Computed values

Crystal & Space group & Case & Theory & Remark & Largest single-site spin moment (m_max) [μ_B] & lab value \\
\hline
ordered Ru₂Ge₀.₅Si₀.₅ & P6̄m2 & pressure: 4 GPa & DFT-PBEsol & doubtful & 0.254 & - \\
spinel CoRh₂O₄ & - & - & DFT-PBE & - & 2.253 & ordered moment 3.11 μB (cubic spinel, for Co, 4 K, neutron powder diffraction) \\
Na₂FeO₄ & Cmcm & (001)-layered antiferromagnetic order & LDA+U & - & 1.323 & - \\
cubic SrRuO3 & Pm-3m & - & HSE03 & not the ground state & 1.378 & SrRuO3 (perovskite, Pnma): ordered moment 1.4 μB (for Ru, neutron diffraction) \\
double perovskite La₂CoIrO₆ & - & - & DFT-r2SCAN & - & 2.700 & - \\
CsNiSiO₄ & P31c & - & PBE+U & - & 2.150 & - \\
RbTlMnO₄ & P1 & - & DFT-r2SCAN & - & 0.930 & - \\
calcite-type VBO₃ & R3̄c & - & DFT-r2SCAN & - & 1.910 & - \\
Li₂FeCo₃O₈ & R3m & - & DFT-PBE & - & 3.602 & - \\
NiWO4 & P2/c & -0.75% biaxial strain in the (001) plane & mBJ & - & 1.791 & NiWO4 (P2/c): ordered moment 2.25 μB (for Ni, by neutron diffraction, on a single crystal) \\
Zn₃CoBr₈ & - & free-standing 2D crystal & revTPSS & - & 2.514 & - \\
Mg₂FeNbO₆ & P2₁/m & - & DFT-r2SCAN & - & 4.110 & - \\
CaMnS2 & I41/amd & - & DFT-r2SCAN & - & 4.416 & - \\
LiMnNbO₄ & P4₃22 & - & revPBE & - & 4.056 & - \\
spinel FeCr₂O₄ & - & - & DFT-HSE06 & - & 3.340 & - \\
Mn₃Ni₂Ga₇ & C2/c & - & DFT-PBE & - & 3.220 & - \\
Y₂Mn₂S₇ & Fd3̄m & - & DFT (LDA) & - & 3.159 & - \\
Ca₂EuAl₃Si₃ & P6₃/mmc & - & PBE+U & - & 6.720 & - \\
FeMn2As2O9 & I4cm & - & PBE+U & - & 4.540 & - \\
Ca₂CoWS₆ & Fm3̄m & pressure: 8 GPa & AM05 & - & 0.486 & - \\
VO₂ & I4/mmm & - & DFT-PBEsol & doubtful & 0.708 & - \\
Co₂InGe₆ & P4/mbm & - & DFT-PBE & - & 0.010 & - \\
CrPS₄ & C2/m & -0.75% (001) biaxial strain & RPBE & - & 2.650 & unstrained CrPS4 (C2/m): ordered moment 2.8 μB (for Cr, 3 K, neutron powder diffraction) \\
Mn3Co9O16 & P-4m2 & - & PBE+U & - & 4.510 & - \\